Calculated properties

tin(II) telluride (Pnma), 1 GPa by HISS+SOC => calculated band gap 0.3 eV [experiment: SnTe (rock salt, Fm-3m) at ambient pressure: band gap = 0.18 eV]
intermetallic Pt5Sn (P-62m) by HSE06 => calculated band gap 0.0 eV
MgSnPbTe3 (Imm2) by r²SCANh => calculated band gap 0.6 eV
intermetallic Y3Au2Zn (P4/mmm) by PBEsol => calculated band gap 0.0 eV
CaAg2In (Fm-3m), at 1.5 GPa by N12-SX => calculated band gap 0.0 eV
Hf2TaTiN2 (Amm2) by r²SCAN+D3(BJ) => calculated band gap 0.0 eV
AlGa3N3P (Pm), -1.6% uniaxial deformation along [100] by HISS => calculated band gap 1.5 eV
intermetallic MgPd5 (Cmmm), 1.5 GPa by MS2 => calculated band gap 0.0 eV
GeLi2MgTe4 (I-4), +2% equibiaxial strain in (001) by HSE06 => calculated band gap 1.9 eV
hafnium zirconium platinum selenide (HfZrPtSe6) (P3m1), -1% equibiaxial strain in (0001) by HSE06 => calculated band gap 0.6 eV
potassium magnesium hydride (K2MgH4) (I4/mmm) by PBEsol => calculated band gap 3.3 eV
intermetallic WTi2Al (P42/mmc), lattice fixed to that of WMo2Al by LDA => calculated band gap 0.0 eV
Hf3Se4Te2 (P-3m1) by LDA (VWN) => calculated band gap 0.0 eV
NaRhSSe (R3m) by PBEsol => calculated band gap 0.6 eV
zinc metastannate (C2/m) by r²SCANh+SOC => calculated band gap 3.0 eV [experiment: ZnSnO3 (R-3): optical gap = 3.7 eV (at an unstated temperature, by optical absorption)]
B7AlN4P4 (P3m1) by HSE06 (remark: doubtful) => calculated band gap 0.4 eV
D022 NbAl3 (I4/mmm), -2.4% biaxial strain in the (110) plane, other dimensions held by r²SCAN => calculated band gap 0.0 eV [experiment: unstrained NbAl3 (phase not stated): band gap = 0 eV (metallic, no gap)]
Ni2GeO4 (Fd-3m), -2% biaxial strain in the (001) plane by r²SCAN+rVV10 => calculated band gap 2.2 eV
yttrium gallium oxide (Y3GaO6) (Cmc21), 12 GPa by PBEsol => calculated band gap 3.9 eV [experiment: Y3GaO6 (Cmc21) at ambient pressure: band gap = 5.49 eV (powder, UV-visible absorption)]
cesium lithium zinc selenide (CsLiZnSe2) (I-4m2) by PBEsol => calculated band gap 2.0 eV
famatinite-type In0.75Ga0.25As by HSE06 => calculated band gap 0.5 eV [experiment: In0.75Ga0.25As (alloy, F-43m): band gap = 0.57 eV (13 K, photoluminescence)]
ordered Hg0.25Mg0.75Se0.75Te0.25 (P3m1), +2.4% equibiaxial strain in (11-20) by SOGGA => calculated band gap 0.3 eV
Se2Te (C2), 4 GPa by optB88-vdW (remark: doubtful: the gap is so narrow that the bands may be crossed or inverted) => calculated band gap 0.1 eV
BaS2Se2Y2 (Cccm) by r²SCAN0 => calculated band gap 4.0 eV